compound & space group & case & theory & remark & magnetic moment per atom [μB per atom] & measured \\
\hline
CoV & Pm-3m & - & hybrid DFT (HSE06) & - & 1.00 & - \\
intermetallic MgMnPt$_2$ & #47 & [110] axis strained by +2.25%, remaining dimensions unchanged & AM05 & - & 0.00 & - \\
copper aluminum fluoride (CuAlF$_5$) & #71 & - & hybrid DFT (HSE06) & - & 0.14 & - \\
intermetallic MnCoPtNi & #47 & biaxial ε$_∥$ = +1.5%, (001) plane & r2SCAN+rVV10 & - & 1.73 & - \\
iron rhodium fluoride (FeRhF$_6$) & #148 & - & DFT-PBEsol & - & 0.62 & - \\
intermetallic NbNiCuAl & #216 & lattice fixed to that of ZrNiCuAl & DFT-PBEsol & - & 0.00 & - \\
intermetallic Co$_2$RhNi$_3$Cd$_6$ & #71 & - & DFT (r2SCAN) & - & 0.29 & - \\
intermetallic PtNi$_3$ & #166 & shear strain of +1.5% between the [1$\bar{1}$00] and [0001] directions & DFT-PBEsol & - & 0.58 & unstrained Ni0.75Pt0.25 (alloy): saturation moment per atom 0.44 μB \\
YMn2Si2 & Fmmm & - & PBEsol+SOC & - & 0.73 & - \\
Ni$_2$CuAgC$_8$N$_8$ & #38 & - & rev-vdW-DF2+U & - & 0.10 & - \\
molybdenum gallium oxide (MoGaO$_3$) & #11 & - & r2SCAN+rVV10 & not the ground state & 0.60 & - \\
cerium copper germanide (CeCuGe) & #194 & biaxial ε$_∥$ = +1.6%, (0001) plane & AM05 & - & 0.28 & unstrained CeCuGe (P63/mmc): saturation moment per atom 0.4 μB (powder, 4.2 K, magnetization to 35 T extrapolated to zero field) \\
intermetallic CaZrCo$_2$ & #123 & lattice fixed to that of CaZrIr$_2$ & DFT-PBEsol & - & 0.14 & - \\
intermetallic CoCu$_3$ & #166 & lattice fixed to that of CoPt$_3$ & OFR2 & - & 0.48 & - \\
intermetallic TiCrNiAl & #216 & uniaxially strained by -1.2% along [001] & WC & - & 0.35 & - \\
CoAl$_4$As$_4$Se & #160 & - & hybrid DFT (HSE06) & - & 0.30 & - \\
EuZnSi & P63/mmc & - & hybrid DFT (HSE06) & - & 2.34 & - \\
intermetallic CoPt$_8$ & #139 & biaxial ε$_∥$ = +0.75%, (001) plane & DFT (LDA) & - & 0.44 & - \\
cobalt silicide (Co$_5$Si) & #38 & - & hybrid DFT (HSE06) & - & 1.51 & - \\
TiAg2 & Cmcm & - & PBEsol+SOC & not the ground state & 0.20 & - \\
cobalt chromium fluoride (CoCrF$_6$) & #148 & lattice fixed to that of CoWF$_6$ & DFT-PBEsol & - & 0.72 & - \\
B2 NiMn & - & uniaxially strained by +3% along [111] & DFT (r2SCAN) & - & 2.42 & - \\
calcium rhodium cobalt phosphide (CaRhCoP$_2$) & #119 & shear strain of +1.5% between the [110] and [001] directions & DFT (LDA) & - & 0.13 & - \\
cobalt aluminum germanide (Co$_5$Al$_4$Ge) & #123 & - & r2SCAN+SOC & - & 0.16 & - \\